formula & symmetry & case & method & result & experiment \\
\hline
ordered SnS$_{1.5}$Se$_{0.5}$ & Cm & (100)-plane biaxial strain: -0.75% & PBE+D3(BJ) & lattice constant a 13.43 Å; lattice constant b 3.688 Å; lattice constant c 6.374 Å; density 4.927 g/cm³; mean distance to the nearest neighbour 2.599 Å; shortest distance from Se to its first shell of neighbours 2.687 Å & - \\
ordered In$_{0.5}$Ga$_{0.5}$S & R3m & - & GW (G0W0 from LDA) & calculated band gap 1.84 eV & - \\
AsGa$_{3}$InN$_{3}$ & P3m1 & - & DFT-PBEsol & formation energy -0.17 eV/atom & - \\
lead(II) oxide & Pmn2$_{1}$ & - & HSE06@PBE & calculated smallest direct gap 2.689 eV & PbO (P4/nmm): smallest direct gap = 2.84 eV (300 K, optical absorption) \\